Within vdW-DF-C09, the point defect B_C in 3C-SiC (No. 216) (1 in every 27 substituted) (remark: doubtful: the moment doesn't fit the electron count, so bands are partly filled on this k-mesh) is found to have a total spin magnetic moment of the cell of 0.778 μ_B and a maximum atom-resolved spin moment of 0.147 μ_B.
rock-salt ScN (No. 225) was studied in PET-OMAD-S (machine-learned potential), where its E_f equals -2.1 eV per atom. Measurements on it find a formation enthalpy of -75 kcal/mol, or -1.63 eV/atom (298 K).
Within PBEsol, the (001) surface plane of galena (PbS) (No. 225) (8.8 Å thick) is found to have an electron affinity of 3.6 eV. When PbS (Fm-3m) is measured, the electron affinity is 4.6 eV (300 K).
La2Ni3PdZn3Ge3 (P3m1) was studied in PBEsol, where its cell volume per atom equals 17 A^3/atom.
The neutral point defect V_Hg in ZnHgMgTe3 (No. 156) (24-atom supercell) was studied in PBEsol (remark: doubtful: the moment doesn't fit the electron count, so bands are partly filled on this k-mesh), where its total spin magnetic moment of the cell equals 0.752 μ_B and its maximum atom-resolved spin moment equals 0.077 μ_B.
Within r²SCAN+D3(BJ), zinc-blende AlSb is found to have a cell volume per atom of 29 A^3/atom. Measurements on it find a volume of 28.86 Å³/atom (diffraction).
Within PBEsol, a neutral Cu vacancy (site 1 of 2) in 4H-Cu (P63/mmc) (36-atom cell, from the pure elements) (remark: doubtful) is found to have a formation energy E_f of 1.2 eV.
Within PBEsol, the (100) surface of Ti3Cr2N5 (C2/m) (8.5 Å film) is found to have a workfunction of 3.7 eV.
Within r2SCAN, 4H-Ge (No. 194) is found to have a unit cell dimension a of 4.004 angstrom and a lattice parameter c of 13.14 angstrom. In experiments on it, a = 3.99, c = 13.107 Å (4-layer polytype, powder X-ray diffraction refinement).
Sb4Se5S (Pmn21) was studied in LDA, where its computed VBM–CBM gap equals 0.8 eV.
The neutral point defect Ga_Cd (site 2 of 2) in Ga2CdLi (No. 10) (24-atom supercell) was studied in PBEsol, where its D(E) averaged from about 0.4 eV below to about 0.4 eV above EF equals 0.346 states/eV per atom.
Within LDA, the (110) surface plane of chalcopyrite InCuTe2 (4.3 Å thick) is found to have an ionization energy of 5.0 eV.
Within PBE, the (10-10) surface plane of MoCrN2 (No. 194) (9.6 Å thick) (remark: doubtful) is found to have a surface formation energy of 2.0 J m-2.
polar orthorhombic ZrO2 was studied in PBE (remark: doubtful: it includes the strain energy of another functional's geometry), where its E_f equals -3.4 eV per atom. Measurements on ZrO2 (monoclinic, P21/c) find a formation enthalpy of -1100.6 kJ/mol (298 K).
Within PET-OMat-S (machine-learned potential), the neutral point defect V_Mo in NbMoS2Se2 (No. 156) (24-atom supercell, elemental reference states) (remark: doubtful: it includes the strain energy of another functional's geometry) is found to have a formation energy E_f of 5.3 eV.
The (11-20) surface of In3AsSb2 (P3m1) (4.5 Å film) was studied in SevenNet-l3i5 (machine-learned potential), where its surface formation energy equals 0.3 J m-2.